## rhombohedral K₃HS (R3̄c)
r2SCAN results
formation energy: -0.8 eV per atom

## 1T-HfS2 (P-3m1)
r2SCAN+rVV10 results
lowest optical vibration: 158 cm⁻¹
highest vibration at Γ, with the longitudinal shift: 335 cm⁻¹

## half-Heusler ZrPdSn
r2SCAN results
volume: 21 Å³ per atom
experimental value: volume = 21.05 Å³/atom (diffraction)

## tetragonal Ca₄GeS₅ (I4/mmm)
a calculation of effective masses (r2SCAN on HSE06's structure, without spin-orbit coupling) results
remark: or more
electron mass in the heaviest direction: 50 mₑ
hole mass in the heaviest direction: 50 mₑ

## TiNbSbO6 (P21/c)
r2SCAN with independent particles and HSE06's gap, at long wavelengths results
long-wave birefringence by independent particles: 0.113
long-wave refractive index by independent particles: 2.34

## orthorhombic Pt₃V₂Se₈ (Pbam)
HSE06 results
computed least direct gap: 0.86 eV

## monoclinic BiCr₃Se₆ (C2/m)
r2SCAN+rVV10 results
computed least direct gap: 0.41 eV

## tetragonal ordered PdHg₀.₅Zn₀.₅ (P4/mmm)
PBEsol results
formation energy: -0.4 eV per atom

## orthorhombic KIO₃ (potassium iodate) (Pna2₁)
r2SCAN results
volume: 18 Å³ per atom
experimental value: KIO3 (P1): volume = 17.76 Å³/atom (diffraction)

## Li2Mg2Ga5Al (P4/mmm), wavelength: 300, thickness: 10
PBEsol results
least plasma energy over polarisations: 6.04 eV
ratio of the second-greatest to the greatest of the three principal plasma energies: 1
reflectance at 300 nm: 85 %
plasmonic quality −ε1/ε2 at 300 nm: 3.17
lightness L*: 89
redness a*: -2

## rhombohedral Ca₇Mg₅Te₄O₂₄ (R3)
an optimally tuned hybrid (PBE-based) results
tuned share of exact exchange at short range: 28.4 %
spread of the Wannier function that it's tuned on: 1.42 Å²

## tetragonal Pt₃CuAl₈ (P4/mmm)
r2SCAN results
formation energy: -0.8 eV per atom

## monoclinic Sb₄O₅Br₂ (P2₁/c)
r2SCAN+rVV10 results
change of the mean refractive index with pressure: 31.69 10⁻³ per GPa
largest stress-optic coefficient: 66.52 per TPa
largest acousto-optic figure of merit for longitudinal sound: 122.1 10⁻¹⁵ s³/kg
largest Brillouin figure n⁷p²/ρv: 2231.2 10⁻⁹ m² s/kg

## trigonal Na₃NdBi₂ (P3̄m1)
r2SCAN+rVV10 results
remark: 4f moments left out
magnetic moment: 0.0 μB per atom

## E-type terbium disilicate (Pnma)
r2SCAN results
remark: without LO-TO splitting
highest zone-center phonon: 1049 cm⁻¹

## NiPb (P63/mmc)
PBEsol, quasi-harmonic to first order results
mean linear thermal expansion at 300 K by PBEsol: 14.4 10⁻⁶/K
mean linear thermal expansion from 300 to 1000 K by PBEsol: 14.9 10⁻⁶/K
mean Grüneisen parameter at 300 K by PBEsol: 2.01
thermal pressure coefficient at 300 K by PBEsol: 4.43 MPa/K

## trigonal Li₃ZrP₂ (P3̄m1)
PBEsol results
density: 3.46 g/cm³
states at Fermi level: 0.32 per eV per atom

## orthorhombic ScC₂N₃Te (Pmma)
r2SCAN+rVV10 results
formation energy: -0.2 eV per atom

## sudovikovite (platinum diselenide)
r2SCAN with spin-orbit coupling results
inversion energy by r2SCAN (negative if inverted): 1.37 eV

## Rb4UO5 (I4/m)
r2SCAN results
computed least direct gap: 2.43 eV

## Cs2Te5 (C2/m)
HSE06 results
computed band gap: 1.0 eV

## orthorhombic K₂Li₂TiSe₄ (C222)
r2SCAN results
magnetic moment: 0.0 μB per atom

## orthoenstatite-type magnesium metagermanate
r2SCAN results
remark: without LO-TO splitting
highest zone-center phonon: 920 cm⁻¹
experimental value: highest zone-centre phonon = 903 cm⁻¹ (powder, micro-Raman spectroscopy)

## orthorhombic Cs₂CdZrSe₄ (Fddd)
HSE06 results
computed least direct gap: 3.32 eV